Calculated properties

Within DFT (PBEsol), gamma-nickel is found to have a Debye temperature from elastic wave velocities of 507.9 K. As measured, it has a Debye temperature of 456 K (calorimetric, low-temperature limit).
Within DFT-LDA, rhombohedral AlBP$_2$ (space group No. 160) is found to have a Debye temperature from elastic wave velocities of 696.1 K.
monoclinic In$_6$PAs$_4$Sb (space group No. 6) was studied in PET-OMAD-S+D3(BJ) (machine-learned potential), where its Debye temperature from elastic wave velocities equals 225.6 K.
Within DFT (PBEsol), orthorhombic Pb$_3$SSe$_2$ (space group No. 71) is found to have a Debye temperature from elastic wave velocities of 213.3 K.
Within DFT (PBEsol), tetragonal ordered In$_{0.5}$Al$_{0.5}$Sb (space group No. 115) is found to have a Debye temperature from elastic wave velocities of 231.3 K.
Within DFT (PBEsol), trigonal TiWC (space group No. 156) is found to have a Debye temperature from elastic wave velocities of 485.8 K.
monoclinic In$_3$GaNAs$_3$ (space group No. 6) was studied in PET-OMAD-S (machine-learned potential), where its Debye temperature from elastic wave velocities equals 264.8 K.
tetragonal TiCuAl$_2$ (space group No. 123) was studied in DFT (PBEsol), where its Debye temperature from elastic wave velocities equals 557.5 K.
Within DFT (PBEsol), trigonal ScLuO$_3$ (space group No. 156) is found to have a Debye temperature from elastic wave velocities of 338.1 K.
GaAl3As3Sb (space group R3m) was studied in DFT (PBEsol), where its Debye temperature from elastic wave velocities equals 334.0 K.
Within r2SCAN meta-GGA, tetragonal ordered GaP$_{0.5}$As$_{0.5}$ (space group No. 115) is found to have a Debye temperature from elastic wave velocities of 395.0 K.
MoNiSi (space group F-43m) was studied in DFT (PBEsol), where its Debye temperature from elastic wave velocities equals 351.1 K.
tetragonal ordered Hf$_{0.5}$Zr$_{0.5}$GeO$_4$ (space group No. 119) was studied in DFT (PBEsol), where its Debye temperature from elastic wave velocities equals 543.2 K.
Within r2SCAN meta-GGA, tetragonal HfTaB$_2$ (space group No. 123) (in the HfTaC$_2$ lattice) is found to have a Debye temperature from elastic wave velocities of 519.4 K.
rhombohedral CsLaTe$_2$ (space group No. 166) was studied in DFT-LDA, where its Debye temperature from elastic wave velocities equals 170.9 K.
cubic Co$_3$Fe (space group No. 221) was studied in DFT (PBE), where its Debye temperature from elastic wave velocities equals 474.0 K.
Within SevenNet-l3i5+D3(BJ) (machine-learned potential), ZnO (space group F-43m) is found to have a Debye temperature from elastic wave velocities of 377.6 K. Experimentally, ZnO (wurtzite, P63mc) has a Debye temperature of 416 K (extrapolated to 0 K).
Within PBE+D3(BJ), Li3SI (space group R3) is found to have a Debye temperature from elastic wave velocities of 266.3 K.
Within DFT-LDA, cubic indium bismuthide (space group No. 216) is found to have a Debye temperature from elastic wave velocities of 147.7 K. In the lab, InBi (P4/nmm) shows a Debye temperature of 120 K (single crystal, calorimetric, adiabatic heat-pulse calorimetry).
monoclinic SnSi$_2$Ge$_3$ (space group No. 9) was studied in GFN1-xTB (tight binding), where its Debye temperature from elastic wave velocities equals 317.0 K.
LuGaAl2O6 (space group R3) was studied in DFT (PBE), where its Debye temperature from elastic wave velocities equals 555.8 K.
Within GFN1-xTB (tight binding), monoclinic Ga$_5$AlN$_6$ (space group No. 8) is found to have a Debye temperature from elastic wave velocities of 458.9 K.
MgGeAs2 (space group I-42d) (on the lattice of MgSiAs2) was studied in r²SCAN+D3(BJ), where its Debye temperature from elastic wave velocities equals 293.0 K.
2H-SiC (space group P63mc) was studied in DFT-LDA, where its Debye temperature from elastic wave velocities equals 1153 K. As measured, SiC (3C, F-43m) has a Debye temperature of 1200 K (quoted as acoustic-phonon Debye temperature, approximate).